At the vdW-DF3-opt2 level, Sn3SeTe2 (P-3m1) (+1% uniaxial strain along [0001]) shows a lowest optical phonon at the zone centre (negative if imaginary) of -34.15 cm⁻¹. According to evGW@r2SCAN, Ga2TeSe (P-6m2) has a calculated band gap of 1.51 eV. As measured, GaTe0.5Se0.5 (alloy, monoclinic, C2/m) has a band gap of 1.8 eV (nanostructure, photoluminescence). At the r2SCAN-L level, Y₂Ni₄AlSi₃ (P4̄m2) shows a formation energy of -0.79 eV/atom. According to DFT-PBEsol, Ni2AgSn (Ama2) (at 8 GPa) has a density of states within about 0.2 eV of the Fermi level of 0.601 states/eV per atom. According to GW (G₀W₀@PBEsol), ordered Sc₀.₂₅In₀.₂₅Al₀.₅N (P3m1) has a calculated smallest direct gap of 2.791 eV. At the DFT-r2SCAN level, LaCu₂Ga₂ (P4/nmm) shows a volume of 18.3 Å³/atom. At the HISS+SOC level, Ba4Ir4Ga2SiGe (I4mm) shows a density of states within about 0.4 eV of the Fermi level of 0.470 states/eV per atom. At the PET-OMAD-S (machine-learned potential) level, Hf₄Mo (Fmmm) shows an energy relative to the R-3m structure of 75.80 meV/atom. According to DFT-HSE06, scheelite LuNbO4 (I41/a) (+2.4% biaxial strain in the (001) plane) has a lattice constant a of 5.269 Å, a lattice constant c of 10.71 Å, a density of 7.411 g/cm³, a mean distance to the nearest neighbour of 1.948 Å, a shortest distance from Nb to its first shell of neighbours of 1.870 Å and a longest distance from Nb to its first shell of neighbours of 1.870 Å. According to DFT-PBEsol, CaLaAgSSe₂ (Cmcm) has a bulk modulus of 53 GPa. At the HLE17 level, yttrium bromide (Pmmn) shows an electron effective mass of 1.30 m_e. According to DFT-r2SCAN, Hg2MgSTe2 (I-4m2) (-0.5% biaxial strain in the (110) plane) has an energy relative to the unstrained cell of 0.199 meV/atom and a mean in-plane stress, positive in tension of -0.184 GPa. According to DFT-PBEsol, ULa₂O₆ (P3̄m1) has an elastic Debye temperature of 358.3 K. According to DFT-r2SCAN, ordered MgSn₀.₇₅Ge₀.₂₅As₂ (P1) (uniaxial strain ∥ [001]: +2%, transverse dimensions constant) has a hole mass (harmonic mean over directions) of 0.233 m_e, an energy relative to the unstrained cell of 2.838 meV/atom and a uniaxial stress, positive in tension of 1.720 GPa. According to AM05, La₃SnO₂ (I4/mmm) has a volume of 23.3 Å³/atom. According to PET-OMat-S (machine-learned potential), MnPt₇Si₂ (I4/mmm) (-3% [001] uniaxial strain) has a volume of 15.4 Å³/atom.